Calculated properties

CaGa₂N₂ (P6₃/mmc) by r2SCAN => D_calc 5.23 g/cm³, formation energy with respect to competing phases 9 meV per atom, cohesive energy E_c 4.24 eV per atom
IrPS (Pmn2₁), temperature: 300 by r2SCAN => r2SCAN-BTE phonon thermal conductivity at 300 K, maximised over all directions 73.61 W m-1 K-1, minimum principal component of κ_ph(300 K) from the BTE at the r²SCAN level 38.95 W m-1 K-1, κ_L anisotropy (max/min) at 300 K from the r²SCAN phonon BTE 1.89, average LTC at 300 K excluding isotope scattering, from r2SCAN Boltzmann transport calculations 56.52 W m-1 K-1, mean relative phonon linewidth at 300 K (BTE, r2SCAN) 0.2 %, wave-like tunneling fraction of the lattice thermal conductivity at 300 K from the Boltzmann transport equation with r2SCAN 0.0 %
dysprosium aluminate (P6₃/mmc) by r2SCAN => V/N 11.7 Å³/atom
Ra₂IrH₄ (I4/mmm) by r2SCAN => electrical resistivity due to phonon scattering at 300 K in the direction of highest conductivity, calculated with r²SCAN 11.62 μΩ cm, ρ_max/ρ_min over crystal directions in r2SCAN 7.19, phonon-limited resistivity at 77 K from the Ziman formula (r2SCAN) 3.26 μΩ cm, phonon-limited (1/ρ)(dρ/dT) at T = 300 K from r2SCAN 0.383 % per K, τ_Drude (300 K, r2SCAN) 30.1 fs, intraband plasma energy at the r2SCAN level 3.16 eV
YbBeSi (P63/mmc) by r2SCAN => net spin moment 0.01 Bohr magnetons per atom
SrUON2 (P4/mmm) by r2SCAN => static ε_r 116.7
Tl₂CuNbTe₄ (C2) by r²SCAN+rVV10 => lowest zone-center optical phonon frequency 27 cm-1, highest Γ-point phonon frequency including LO–TO splitting 270 cm-1
antimony triiodide (C2/m) by r²SCAN+rVV10 => V/N 41.5 Å³/atom [measured: SbI3 (R-3): volume = 42.20 Å³/atom (diffraction)]
Pb(OH)Br (P63mc) by r2SCAN => E_f -1.13 eV per atom
CrS (C2/c) by r2SCAN => V/N 16.7 Å³/atom [measured: CrS (P63/mmc): volume = 14.81 Å³/atom (diffraction)]
TlNbTeO₅ (Cc) by r²SCAN+rVV10 => V/N 15.9 Å³/atom
Hf2Zr2PdZn (F222) by a learned potential, on a structure that the potential relaxed and DFT didn't => volume after relaxation with a machine-learning interatomic potential instead of DFT 19.58 Å³/atom, ΔE_f with both energy and relaxation from an ML potential instead of DFT -0.309 eV per atom, MLIP energy above competing phases (MLIP-relaxed structure, no DFT relaxation) 62 meV per atom